DFT-r2SCAN run on koechlinite (Bi2MoO6) finished: electron polaron mass = 4.6 m_e, hole polaron mass = 11 m_e
DFT-HSE06 run on Cd0.893Mg0.107SiAs2 (I-42d), random alloy finished: computed gap bowing = 0.12 eV
r2SCAN+SOC run on cobalt nickel germanide (CoNi12Ge3) (P4/mmm) finished: magnetic anisotropy constant = 0.21 MJ/m³, magnetic anisotropy energy = 0.038 meV per magnetic atom, magnetic anisotropy field = 1.4 T, magnetic hardness parameter = 1.38, bound on the energy product = 27 kJ/m³
r2SCAN with HSE06's shift run on melt-quenched amorphous GeSbTe (atomic ratio Ge:Sb:Te = 28:40:32) (remark: a learned potential made the glass; this method failed a lab check: Tauc gap, between like materials) finished: computed Tauc gap = 0.205 eV
r2SCAN+SOC run on chromium tin vanadium oxide (CrSnVO6) (P42nm) finished: magnetic anisotropy constant = -0.020 MJ/m³, magnetic anisotropy energy = -0.012 meV per magnetic atom
DFT-HSE06 run on MgAgAs-type ScAuSn, Au_Sc center finished: transition level above valence band (0/-1) = 0.03 eV, transition level below conduction band (0/-1) = 0.28 eV, transition level above valence band (-1/-2) = 0.11 eV, transition level below conduction band (-1/-2) = 0.20 eV
r2SCAN+SOC run on α-gold monoselenide (remark: The undoped crystal's own electrons and holes change the coefficient by 10 μV/K or more up to 10²¹ per cm³ at 300 K, up to 10²¹ at 600 K and up to 10²¹ at 900 K, and the second set's often at heavier doping and lower temperature too. Those values, of which some even have their sign reversed, hang on the overlap, and on giving electrons and holes the same relaxation time. r2SCAN can close a real gap. HSE06 gives these bands no gap) finished: undoped Seebeck coefficient (best conducting, 300 K) = -3 μV/K
DFT-r2SCAN run on LaCeCd2As2O2 (P4mm) finished: energy above hull = 0.0 meV/atom
r2SCAN+rVV10 run on nickel thiocyanate (C2/m), for T = 300 K finished: four phonon percent of heat carrying phonons scattering = 12, tunnelling percent of conductivity = 1
HSE06+SOC run on BaAgVS4 (P21/m) finished: undoped conductivity over relaxation time (900 K) = 0.00011 ×10¹⁸ per Ω m s
DFT-HSE06 run on potassium lithium copper fluoride (KLiCuF6) (C2/m) finished: computed least direct gap = 0.92 eV
DD-RSH-CAM run on InTe (R-3m), F on Te's site finished: transition level above valence band (+1/-1) = 0.41 eV, transition level below conduction band (+1/-1) = 0.76 eV
HSE06+SOC run on ZrSnO4 (I-4m2), holes finished: Seebeck coefficient at 900 K (doping 1e+18 per cm³) = 912 μV/K, Seebeck coefficient at 900 K (doping 1e+19 per cm³) = 714 μV/K, Seebeck coefficient at 900 K (doping 1e+20 per cm³) = 516 μV/K, Seebeck coefficient at 900 K (doping 1e+21 per cm³) = 321 μV/K
r2SCAN+SOC run on Mn2Co2Pd2GaAl (P-4m2) finished: magnetic anisotropy constant = 0.028 MJ/m³, magnetic anisotropy energy = 0.0047 meV per magnetic atom
DFT-r2SCAN run on CoNiZn4 (Cmmm) finished: hydrostatic bulk modulus = 94.2 GPa
DFT-r2SCAN run on Si (110) contacted by Co2Si, with C segregated at the interface finished: interface energy = 0.87 J/m²
G0W0@PBE run on silver indium telluride (I-42d), cell and ions relaxed in r2SCAN+rVV10 finished: computed least direct gap = 0.81 eV; vs experiment: smallest direct gap = 1.12 eV (300 K, absorption)
r2SCAN+rVV10 run on amorphous Sb21Se79 finished: density = 4.636 g/cm³, mean coordination = 2.239, mean bond length = 2.509 Å, formation energy = -0.046 eV/atom
r2SCAN with HSE06 band edges run on Mg6GeO8 (Fm-3m), O_i center finished: transition level below conduction band (-1/-2) = 0.75 eV
DFT-r2SCAN run on ZnBe3Se4 (P-43m) finished: largest Pockels coefficient = 0.33 pm/V, largest n3r = 4.62 pm/V, largest n3r over the permittivity along the field = 0.57 pm/V
DFT-r2SCAN run on Ti6InGa2 intermetallic (P42/mnm) finished: electrons outside the atoms per formula unit = 0.13
DFT-r2SCAN run on IrCuSn4 intermetallic (I41/amd), iridium-193 Mössbauer spectra finished: quadrupole splitting (Ir) = -0.21 mm/s, field gradient Vzz (Ir) = -1.35 ×10²¹ V/m², field gradient's asymmetry (Ir) = 0.00
GW (G0W0@r2SCAN) run on chalcopyrite CuGaS2 (I-42d) finished: computed band gap = 2.16 eV; vs experiment: band gap = 2.4 eV (chalcopyrite)
DFT-r2SCAN run on PtCu5Ga2 (Pbam) finished: field gradient Vzz (Pt) = -11.5 ×10²¹ V/m², field gradient's asymmetry (Pt) = 0.60